DFT results

Calculations on HfN in P63/mmc with r2SCAN yield a mean atomic volume of 12 Å^3/atom. When HfN (Fm-3m) is measured, the volume is 11.53 Å³/atom (diffraction).
Calculations on Cu2CaO2 in I41/amd, #141 with PBE yield a mean atomic volume of 14 Å^3/atom.
With GFN1-xTB (tight binding), we obtain for ordered Sn0.25Ge0.375Si0.375 in Cm, #8 (+0.8% uniaxial strain parallel to [001]) a mean atomic volume of 25 Å^3/atom.
With WC, we obtain for ordered Si0.25Ge1.75Mo in Pm, #6 a N(E) within ~0.4 eV of EF of 0.139 states/eV per atom.
Calculations on hexagonal close-packed Ir with PBE yield a mean atomic volume of 15 Å^3/atom. Experiment gives Ir (Fm-3m) a volume of 14.15 Å³/atom (diffraction).
With r2SCAN, we obtain for CeCdCuO4 in I4mm, #107 (+0.5% uniaxial strain parallel to [110]) an avg. transverse strain εT of -0.135 %.
Calculations on SiSn in Pmma (-2% uniaxial strain along [010]) with MACE-MPA-0 (machine-learned potential) yield a mean atomic volume of 27 Å^3/atom.
Calculations on ZrCSi2Te8 in P3m1, #156 with PBE+D3(BJ) yield a mean atomic volume of 54 Å^3/atom.
With PET-OMat-S (machine-learned potential), we obtain for FeTi2Te3Se in Cm, #8 (remark: without LO-TO splitting) a maximum zone-center phonon frequency (no LO-TO splitting) of 271 cm-1.
Calculations on ferroelectric NaNO2 (+1.6% uniaxial strain parallel to [010]) with PBE yield a mean atomic volume of 14 Å^3/atom. As measured, unstrained NaNO2 (Imm2) has a volume of 13.00 Å³/atom (30 K, diffraction).
Calculations on Sr3Rh2S7 in I4/mmm, #139 with r2SCAN yield a N(E) within ~0.4 eV of EF of 0.470 states/eV per atom.
With GLLB-SC, we obtain for Ga3P2As in P3m1, #156 (+1.6% (0001) biaxial strain) a reciprocal of the direction-averaged inverse hole effective mass of 0.190 m_0.